formula; symmetry; system; functional; remark; result; expt.
TaTe3; Cmcm; -; r²SCAN+D4; -; "density ρ 8.61 g/cm3; energy above the convex hull of competing phases 20 meV/atom; density of states at the Fermi level 0.43 per eV per atom"; -
calcium titanium oxide; R3c; -; DFT-HSE06; -; calculated minimum vertical gap between the valence and conduction bands 4.49 eV; CaTiO3 (orthorhombic perovskite, Pnma): smallest direct gap 3.5 eV (Gamma-Gamma, approximate)
Ho2NiAs2; P63/mmc; -; RPBE; −3.46 eV on another face; O adsorption energy minus OOH adsorption energy (RPBE) -3.68 eV; -
Th2Ni5Rh5; Pmmm; -; DFT-r2SCAN; -; incompressibility 198 GPa; -
HfTa2N; P4/nmm; dilute Mg dopant; DFT-r2SCAN; -; "Mg solution energy E_sol 0.57 eV; magnesium solution energy E_sol at saturation 0.57 eV; volume change per Mg solute atom -1.2 Å³"; -
lithium tantalate; Pnma; -; DFT-HSE06; -; atomic volume 10.3 Å^3/atom; LiTaO3 (R3c): volume 10.57 Å³/atom (293 K, diffraction)
Tb3Zn2; I4/mmm; -; r²SCAN+rVV10; -; ΔHf -0.31 eV per atom; -
arsenopyrite-type FeSbS; -; -; r²SCAN+rVV10; -; calculated E_gap 0.86 eV; -
ZnSc8In4O18; P-3; no spin; DFT-r2SCAN; -; ΔHf -2.89 eV per atom; -
Ti5Si4; P41212; temperature: 1600; PET-MAD, by classical dynamics; -; average coefficient of linear thermal expansion between 300 K and 1600 K from MD simulations using a universal machine-learning potential 10.6 10⁻⁶/K; -
HfZr2Ir; I-42m; -; DFT-r2SCAN; -; "elastic shear modulus 31 GPa; modulus of elasticity in tension 86 GPa"; -
TiRh; P4/mmm; (211) surface; DFT-r2SCAN; -; work function Φ 3.91 eV; -
β-WB; Cmcm; dilute Ir solute; DFT-r2SCAN; -; "Ir solution energy E_sol 1.01 eV; iridium solution energy E_sol at saturation 1.41 eV; volume change per Ir solute atom 0.3 Å³"; -
strontium magnesium tungstate; P21/c; -; an optimally tuned hybrid with spin-orbit coupling; -; calculated E_gap 5.23 eV; Sr2MgWO6 (phase not stated): optical gap 3.6 eV (absorption onset, approximate)
TiNb3O6; R-3; -; DFT-HSE06; -; calculated minimum vertical gap between the valence and conduction bands 1.53 eV; -
MgTiN2; P63/mmc; -; DFT-HSE06; -; calculated E_gap 0.85 eV; -
1T'-TaTe2; C2/m; -; r²SCAN+D4; -; "exfoliation energy per unit area 21.9 meV Å⁻²; E_exf (no vdW term) 8.8 meV Å⁻²"; -
ordered In0.25Ga0.75Se; Pm; -; DFT-r2SCAN; -; total magnetic moment per atom 0.00 μB per atom; -
ordered Cu2Hg0.6Zn0.4SnS4; C2; neutral vacancy on the zinc sublattice; DFT-r2SCAN; -; net magnetic moment of the vacancy supercell relative to the pristine supercell 0.00 μ_B; -
Ba2Hf3O8; C2/m; interstitial phosphorus; DFT-r2SCAN; -; "binding energy for single-P insertion -2.99 eV; effective volume of one added phosphorus atom 15.9 Å³; change in total magnetic moment of the cell on adding one P atom 1 μ_B"; -
Bi3SiS6(110); Cmc21; -; r²SCAN+rVV10; -; ionization energy 5.40 eV; -
B2 PdBe; Pm-3m; (110) surface; DFT-r2SCAN; -; work function Φ 5.07 eV; -
Ti3BiTe; P4/nmm; -; DFT-r2SCAN; -; "density ρ 6.85 g/cm3; energy above the convex hull of competing phases 111 meV/atom; atomisation energy per atom 4.10 eV per atom; density of states at the Fermi level 0.69 per eV per atom"; -
Hg3Cd8ZnS12; P1; -; HSEsol; -; calculated E_gap 1.63 eV; -
Cu3Mo2O9; P-1; (110) surface; DFT-r2SCAN; -; ionization energy 6.60 eV; -
Tm2(SO4)3; Pbcn; -; DFT-HSE06; 4f levels left out; calculated minimum vertical gap between the valence and conduction bands 7.83 eV; -
Ag16BiAl15Te8Se24; P1; -; r²SCAN with spin-orbit coupling; -; r2SCAN+SOC band gap 1.47 eV; -
AlB2-type hafnium diboride(10-11); P6/mmm; -; BEEF-vdW, on RPBE's structures; -; H adsorption energy (BEEF-vdW) -0.87 eV; -
LuBiTe3; R-3m; -; r²SCAN+rVV10; -; total magnetic moment per atom 0.00 μB per atom; -
Co3Ga2(10-11); R-3m; -; DFT-r2SCAN; -; work function Φ 4.55 eV; -
chromium(III) oxychloride; Pmmn; -; r²SCAN+U+rVV10; -; ΔHf -1.94 eV per atom; formation enthalpy -139 kcal/mol
Ca2YW2O8(AsO4); I41/a; -; r²SCAN+rVV10; -; atomic volume 12.3 Å^3/atom; volume 12.41 Å³/atom (293 K, diffraction)